DFT results

We ran r²SCANh on HgZnO2 (R-3m) and found that its magnetic moment is 0.00 Bohr magnetons per atom. When R-Nb2O5 (C2/m) is calculated with r2SCAN, the ρ_calc is 4.50 g/cm3, the energy relative to competing phases is 8 meV atom⁻¹ and the crystal binding energy relative to isolated atoms is 6.75 eV atom⁻¹. Experiment gives Nb2O5 (phase not stated) a density of 4.5 g/cm³ and a cohesive energy of 6.79 eV per atom. When a neutral lanthanum vacancy in La3IrCu5 (P-6m2) (La-rich conditions) is calculated with r2SCAN, the formation energy is 3.32 eV. When Ba2ZnGe2S7 (P-421m) is calculated with r²SCAN+rVV10, the ρ_calc is 3.67 g/cm3, the energy relative to competing phases is 22 meV atom⁻¹ and the crystal binding energy relative to isolated atoms is 4.25 eV atom⁻¹. We ran r2SCAN on Ti2TaGe2 (P4/mbm) and found that its formation energy per atom is -0.65 eV atom⁻¹. We ran HSE06 on argyrodite Cu7PS6 (P213) and found that its mean atomic volume is 16.3 Å3/atom. We ran r2SCAN on Hf4N5 (I4/m) and found that its particle elongation (Gibbs–Wulff construction) is 1, its degree of flatness of the equilibrium particle shape is 1, its area fraction of the dominant facet family in the Wulff shape is 62 %, its Wulff-shape surface energy Σγ_hkl A_hkl/ΣA_hkl is 1.454 J/m^2, its E_f of a 5 nm nanoparticle is -1.717 eV atom⁻¹ and its sphericity (Wulff construction) is 0.83. We ran r2SCAN on In2Ti2O7 (Fd-3m) and found that its computed minimum direct band gap is 1.25 eV. When Ba3Cr4(AsP3O12)(PO4)5 (P1) is calculated with r²SCAN+U, the ρ_calc is 3.82 g/cm3 and the energy relative to competing phases is 69 meV atom⁻¹. When a (001)-oriented Ce2CdSb4 surface (P-4m2) is calculated with r²SCAN+rVV10, the surface energy is 0.94 J/m^2. When Y6Al2SiS14 (P3) is calculated with r2SCAN, the magnetic moment is 0.00 Bohr magnetons per atom. We ran r²SCAN+rVV10 on a (110)-oriented ZnGa2SiP4 surface (I-42m) and found that its depth of the conduction band minimum below the vacuum level in semilocal DFT is 3.94 eV and its VBM depth below vacuum (semi-local functional) is 5.62 eV. When Li3Ni4Al2 (P-3m1) is calculated with r2SCAN, the minimum swap energy ΔE_swap over pairs of unlike atoms is 0.24 eV. We ran r²SCAN+U on CaLaFeMoO6 (P21) and found that its magnetic moment is 0.30 Bohr magnetons per atom. We ran RPBE on the (010) surface of CuSn2As3 (Cc) and found that its surface energy is 0.41 J/m^2. When Li2SiO3 (Cmc21) is calculated with G₀W₀@r²SCAN, the computed electronic energy gap Eg in the G0W0 approximation is 9.03 eV. We ran r2SCAN on Co2TiSn (P4/mmm) and found that its mean atomic volume is 14.3 Å3/atom. Experimentally, Co2TiSn (Fm-3m) has a volume of 13.96 Å³/atom (diffraction). We ran r2SCAN on NaMgSb (P4/nmm) and found that its formation energy per atom is -0.66 eV atom⁻¹. When Ag8Cu8Hg7MnGe8S32 (I-4) is calculated with r²SCANh (remark: the magnetic order is undecided), the magnetic moment is 0.08 Bohr magnetons per atom. We ran r2SCAN on interstitial Cu in zinc-blende GeSi (F-43m) and found that its volume change on inserting one Cu atom is 5.9 Å³ and its net spin moment change of the simulation cell after inserting one copper atom is 0.00 μB. We ran r²SCAN+U on CaMnZr2O6 (R3) and found that its maximum on-site magnetic moment is 4.25 μB, its volume magnetization μ0M is 0.00 T and its energy advantage of parallel spin alignment over the best alternative arrangement is -2 meV per magnetic atom. We ran r2SCAN on Ba6Ca2Ru3TaO18 (P3m1) and found that its maximum on-site magnetic moment is 1.45 μB, its volume magnetization μ0M is 0.00 T and its energy advantage of parallel spin alignment over the best alternative arrangement is -41 meV per magnetic atom. When ScMn2 (Cmcm) is calculated with r2SCAN, the maximum on-site magnetic moment is 3.37 μB, the volume magnetization μ0M is 0.01 T and the magnitude of the spin polarization at the Fermi level is 25 %. We ran r²SCAN+rVV10 on AgAuTe2Se2 (P2/c) and found that its magnetic moment is 0.00 Bohr magnetons per atom. When Tm10S19 (P42/n) is calculated with r²SCAN+rVV10, the rigidity modulus is 57 GPa and the Young's modulus (Y) is 143 GPa. We ran r2SCAN on a (011)-oriented NaLiAu2Ge2 surface (Pmn21) and found that its ΔE_ads of undissociated H2 at the r²SCAN level is -0.10 eV. We ran r2SCAN on ThPt2Zn4 (I4/mmm) and found that its mean atomic volume is 16.6 Å3/atom. We ran HSEsol on CsHgSbSe3 (Cmc21) and found that its computed band gap is 1.53 eV. Measurements on CsHgSbSe3 (orthorhombic) find a band gap of 1.65 eV. When Zn2SiTe4 (I-42m) is calculated with r2SCAN, the formation energy per atom is -0.35 eV atom⁻¹. When a (10-12)-oriented ErAgSn surface (P63mc) is calculated with r2SCAN, the ΔE_ads of undissociated H2O at the r²SCAN level is -1.14 eV. We ran r²SCAN+rVV10 on CaPb2 (C2/m) and found that its magnetic moment is 0.00 Bohr magnetons per atom. When Hf3Nb3Sn2 (R32) is calculated with r2SCAN (remark: the magnetic order is undecided), the magnetic moment is 0.00 Bohr magnetons per atom.